How well do first-principles methods describe PbCoHBP2O9 (P-1)?

Volume
- calculated, r2SCAN+U: 11.33 Å³/atom
- measured: 11.18 Å³/atom (293 K, diffraction)